formula; space group; case; functional; remark; result; measured
Ta-Nb compound TaNb7; I4/mmm; (100)-oriented surface, 11.6 Å thick film; WC; -; electronic density of states near the Fermi level (within about 0.2 eV) 1.438 states/eV per atom; -
sodium lanthanum ruthenium oxide (NaLa2RuO6); P21/c; -; MS0; not the ground state; max. atomic spin moment ms 2.038 μB; ordered moment 1.87 μB (monoclinic double perovskite, for Ru, 4 K, neutron powder diffraction)